[DFT-PBEsol] YScIn2N4 in C2/m: effective mass of electrons = 0.21 m₀
[DFT-PBE] MnNiTi2O6 in R3, Vac_Ti[0] center (3-fold site), 40-atom cell: average nearest-neighbor outward relaxation at the defect site = 0.263 angstrom, maximum host-atom displacement = 0.278 angstrom
[DFT-HSE06] Na2AgCu3Cl6 in P31m: theoretical band-gap energy = 2.60 eV
[DFT-PBE] spinel Y2ZnSe4, Zr_Y center, 25% Zr (remark: doubtful): net spin magnetization integrated over the cell = 0.377 μ_B, highest spin moment of any atom = 0.141 μ_B
[PET-OMat-S (machine-learned potential)] LaNi2Ge2 in I4/mmm, Fe_Ni center, 1 in 10: substitution energy E_sub = 0.61 eV
[PET-MAD-S 1.6 (machine-learned potential)] InBr in Cmcm, (010)-oriented surface, 12.1 Å film: surface energy γ = 0.09 J/m^2
[PBE+D3(BJ)] NbSSe in R3m: electronic DOS in a window of about ±0.2 eV centered on the Fermi energy = 0.886 states/eV per atom, ⟨v_F⟩ = 2.318 10⁵ m/s
[DFT-PBE] AlPO4 in P21: theoretical band-gap energy = 5.42 eV; vs observed: AlPO4 (phase not stated): optical gap = 8.1 eV
[DFT-PBE] Cd2InVAs4 in I-4, Tl_Cd center (site 2 of 2), 1 in 8: substitution energy E_sub = 0.23 eV
[HSE06@PBE] InGaS3 in R3c: theoretical band-gap energy = 0.94 eV; vs observed: InGaS3 (P61): band gap = 2.73 eV (imaging spectroscopic ellipsometry)
[PET-OMat-S (machine-learned potential)] BaPbSn2S4 in C2/m (remark: without LO-TO splitting): ω_max(Γ) = 224 1/cm
[DFT-PBE] In6Al2N7As in Cm, Mg substituting for In (site 5 of 6), 1 in 12: electronic DOS in a window of about ±0.4 eV centered on the Fermi energy = 0.041 states/eV per atom
[DFT-PBE] ordered Ge0.5SiSn0.5C in I-4m2: electronic DOS in a window of about ±0.4 eV centered on the Fermi energy = 0.144 states/eV per atom
[SevenNet-0 (machine-learned potential)] CoAgSi4 in R-3m, Co_Si[0] center (10-fold site), 24-atom cell, from the pure elements (remark: doubtful: it relaxed to a cell whose proportions differ from the given one's by over 8%): E_f = -1.08 eV
[MACE-MPA-0 (machine-learned potential)] SrTiNi2Sb2 in R3m, Ni_Sb[0] center (4-fold site), 24-atom cell, from the pure elements: E_f = 2.51 eV
[DFT-r2SCAN] HfWCN in P31m: formation energy per atom = -0.67 eV atom⁻¹
[DFT (LDA)] cubic SrHfO3 in Pm-3m, neutral Hf vacancy, 40-atom cell, from the pure elements (remark: doubtful: it includes the strain energy of another functional's geometry): E_f = 17.61 eV
[DFT-PBEsol] C15 HfZn2: electronic DOS in a window of about ±0.4 eV centered on the Fermi energy = 0.909 states/eV per atom
[DFT-PBEsol] YCu2Er in Fm-3m, Li_Cu center, 1 in 16: a-axis lattice constant = 6.849 angstrom, mean dopant-site bond length (CN = 8) = 3.036 angstrom, atomic volume change ΔΩ/Ω_0 = 1.068 %
[r2SCAN+D3(BJ)] BaThBr6 in Pmma: a-axis lattice constant = 9.453 angstrom, b = 4.547 angstrom, lattice parameter c = 11.65 angstrom
[HSE06@PBE] 3R-ZrCl2, two-dimensional crystal, 5 layers: theoretical band-gap energy = 1.33 eV
[MACE-MPA-0 (machine-learned potential)] Al2PAs in Pmn21: Debye temperature derived from elastic moduli = 431.9 K
[DFT-PBE] Ca2ZnGe3H2 in Pm, Sr_Ca center (site 1 of 2), 1 in 8: electronic DOS in a window of about ±0.4 eV centered on the Fermi energy = 0.066 states/eV per atom
[DFT-PBE] bcc Li, Li_i[0] center, 32-atom cell, from the pure elements: E_f = 0.62 eV
[optB88-vdW] PbSnSe2Te in R3m, Sb_Te center, 1 in 7 (remark: doubtful: it includes the strain energy of another functional's geometry): substitution energy E_sub = 0.77 eV
[DFT-PBEsol] ordered Mg0.75Hg0.25S0.25Te0.75 in P3m1, Vac_S[0] center, 32-atom cell: average nearest-neighbor outward relaxation at the defect site = -0.056 angstrom, maximum host-atom displacement = 0.577 angstrom
[DFT-PBEsol] Sn, (100) slab, about 12 Å thick, with Sb for the outermost Sn (remark: doubtful: the k-mesh, or the interpolation on it, may be too coarse): electronic DOS in a window of about ±0.2 eV centered on the Fermi energy = 0.504 states/eV per atom
[PBE0@PBE] WMoTe4 in P-6m2: theoretical largest energy gap near the Fermi level = 1.803 eV, theoretical occupied-unoccupied gap = 1.803 eV
[MS2] NbTi3Si2Ge2 in Pmmm (remark: doubtful: it includes the strain energy of another functional's geometry): formation energy per atom = -0.46 eV atom⁻¹
[DFT-r2SCAN] CoAl2, (001) slab, about 8 Å thick, with Ga for the outermost Al: magnetic moment per atom = 0.43 μB/atom
[DFT-r2SCAN] Li4AuCuSb2 in R3m, (11-20)-oriented surface, 11.3 Å film: theoretical band-gap energy = 0.32 eV
[DFT-r2SCAN] Janus PtSSe in P3m1 (remark: doubtful: it includes the strain energy of another functional's geometry): formation energy per atom = -0.41 eV atom⁻¹